DFT results

When Mo3 S4 Se4 Sn1 in #25 (-2.25% (010) biaxial strain) is calculated with GFN1-xTB (tight binding) (remark: doubtful: it relaxed to a cell whose proportions differ from the given one's by over 8%), the density of states within about 0.4 eV of the Fermi energy is 0.281 states/eV per atom, the strain energy is 9.949 meV per atom and the mean biaxial stress (tension positive) is -3.785 GPa.

When antiperovskite Co4N ([111] axis strained uniaxially by +0.8%) is calculated with DFT (PBEsol), the density of states within about 0.2 eV of the Fermi energy is 1.349 states/eV per atom, the DOS spin polarization near EF is -78.86 %, the largest on-site spin moment is 1.900 Bohr magnetons, the strain energy is 0.464 meV per atom and the stress along the uniaxial loading direction (positive for tension) is 1.861 GPa. When Co4N (Pm-3m) is measured, the ordered moment is 1.75 μB (film, for Co, 17 K, polarised neutron reflectivity at 0.5 T).

When CaPd2As2 in I4/mmm is calculated with r2SCAN meta-GGA, the density of states within about 0.2 eV of the Fermi energy is 0.369 states/eV per atom.

We ran DFT (PBEsol) on a 2D form of Bi1 Sb1 Se1 Te2 (uniaxial strain εyy = +4.5%, y in-plane and ⊥ shortest lattice vector) and found that its calculated min. direct gap is 0.687 eV.

When Si2 Sn1 in #225 is calculated with DFT (PBE), the total DOS at the Fermi energy is 0.640 states/eV per atom and the ΔE relative to C2/m is 633.4 meV per atom.

When FeTe in Cmme (+2.4% biaxial strain in the (001) plane) is calculated with HSE06 hybrid DFT, the net spin moment is 0.00 μB per atom.

We ran B3LYP on GeSiO4 in F-43m and found that its calculated min. direct gap is 6.511 eV.

When galena (PbS) is calculated with PET-OMat-S (machine-learned potential), the volume per atom is 27.0 A^3/atom. Experiment gives it a volume of 25.98 Å³/atom (200 K, diffraction).

We ran PET-MAD-S 1.6 (machine-learned potential) on Y2In5N7 in R-3m and found that its G_Hill is 96.72 GPa, its VRH-averaged elastic modulus E is 244.2 GPa, its stiffness matrix element C11 is 325.8 GPa, its stiffness matrix element C12 is 107.3 GPa, its stiffness matrix element C13 is 86.52 GPa and its stiffness matrix element C33 is 329.1 GPa.

We ran r2SCAN meta-GGA on R8 Ge in R-3 and found that its volume per atom is 20.8 A^3/atom. Experiment gives Ge (Fd-3m) a volume of 22.64 Å³/atom (298 K, diffraction).

We ran PET-OMAD-S (machine-learned potential) on PdNiGe2 in P21/m (+2% biaxial strain in the (001) plane) and found that its strain energy is 6.321 meV per atom and its mean biaxial stress (tension positive) is 3.388 GPa.

When Mg1 Pb1 S1 Se1 in #156 is calculated with MACE-MPA-0 (machine-learned potential), the stiffness matrix element C11 is 49.71 GPa, the stiffness matrix element C12 is 27.48 GPa, the stiffness matrix element C13 is 27.77 GPa, the stiffness matrix element C33 is 65.55 GPa and the stiffness matrix element C44 is -1.38 GPa.

When Ba1 O6 Sr1 Zr2 in #38 (under uniaxial strain of +2.4% in the [001] direction, other dimensions fixed) is calculated with AM05, the calculated min. direct gap is 3.475 eV.

When Nb1 O8 Ti3 in #10 is calculated with DFT (PBE) (remark: doubtful), the density of states within about 0.4 eV of the Fermi energy is 0.342 states/eV per atom.

When Mo1 Se4 Ta1 in #187 is calculated with vdW-DF-cx, the formation enthalpy is -0.76 eV atom⁻¹.

We ran PET-OMAD-S+D3(BJ) (machine-learned potential) on β-InSe in #194 (-3% (0001) biaxial strain) (remark: without LO-TO splitting) and found that its top zone-centre optical mode is 244 cm^-1. Experimentally, unstrained InSe (P63/mmc) has a highest zone-centre phonon of 227 cm⁻¹ (micro-Raman at room temperature).